DSH gives Ti₂SiGeO₈ (space group I4̄m2, No. 119) a computed smallest direct gap of 5.320 eV.
PBEsol+DMFT predicts that Ba₆Ni₅O₁₅ (space group R32, No. 155) ((101̄0) plane strained biaxially by +1%) has a largest lasting moment of a d shell in the paramagnet of 1.930 μB and a largest instantaneous moment of a d shell of 1.954 μB.
r2SCAN predicts that Ca₂Mg₂SiGe (space group Pmc2₁, No. 26) has an onset of strong absorption (10 per μm) of 1.541 eV, a reflectance at 589 nm of 51.43 %, a refractive index at 589 nm of 5.090, an extinction coefficient at 589 nm of 2.198, a refractive index at 193 nm of 0.872 and an extinction coefficient at 193 nm of 1.912.
PBEsol predicts that Ga4Al2PSb5 (space group P3m1) (+2.25% uniaxial strain along [1-100]) has an energy relative to the unstrained cell of 3.242 meV/atom and a uniaxial stress, positive in tension of 1.851 GPa.
rVV10 gives WMo₂Te₆ (space group C2/m, No. 12) ((001) plane strained biaxially by +1.2%) a volume of 27.2 Å³ per atom.
LDA predicts that Ga₃BP₄ (space group Amm2, No. 38) has a volume of 17.4 Å³ per atom.
HLE16 gives Ba₅SrTi₄O₁₄ (space group Amm2, No. 38) (-0.5% strain applied along the [001] axis) a computed band gap of 1.84 eV.
PBEsol gives Sc₂PtCu₂ (space group I4/mmm, No. 139) (-1.6% strain applied along the [110] axis) a density of states within about 0.2 eV of the Fermi level of 0.384 states/eV per atom, an energy relative to the unstrained cell of 2.391 meV/atom and a uniaxial stress, positive in tension of -3.053 GPa.
SCAN predicts that Ag₃Sn (space group P6₃/mmc, No. 194) (remark: doubtful: it includes the strain energy of another functional's geometry) has an energy of formation of 0.02 eV per atom. Experimentally, Ag3Sn (Pmmn) has a formation enthalpy of -18.76 kJ/mol, or -0.04862 eV/atom (298.15 K, solid-state EMF at 327-427 K).
HSE06 predicts that InSnCrF6 (space group P3) (remark: doubtful: it includes the strain energy of another functional's geometry) has an energy of formation of -2.46 eV per atom.
r2SCAN predicts that IrSn (space group Pm3̄m, No. 221) has a density of 14.84 g/cm³, a mean distance to the nearest neighbour of 2.827 Å, a lattice constant a of 3.264 Å and a shortest distance from Ir to another atom of 2.827 Å.
r²SCAN+SOC gives Au₄Li₄Ge (space group I4/mmm, No. 139) an energy of formation of -0.37 eV per atom.
PBEsol gives Sr2LuInTe4 (space group P2/m) (on the lattice of Sr2LaInTe4) a bulk modulus of 29 GPa.
evGW0@PBEsol predicts that Pb₃CdSe₄ (space group Amm2, No. 38) has a computed smallest direct gap of 1.010 eV and a median energy of the optical transitions of 3.187 eV.
r2SCAN predicts that Y6AsS4 (space group Cmcm) has an energy of formation of -1.99 eV per atom.
PET-MAD-S 1.6 (machine-learned potential) predicts that Ag₂CuSbTe₄ (space group I4̄, No. 82) has an elastic constant C44 of 15.10 GPa, a Poisson's ratio (Hill average) of 0.386, a longitudinal speed of sound in a polycrystal of 3.066 km/s, a transverse speed of sound in a polycrystal of 1.320 km/s and an elastic Debye temperature of 140.6 K.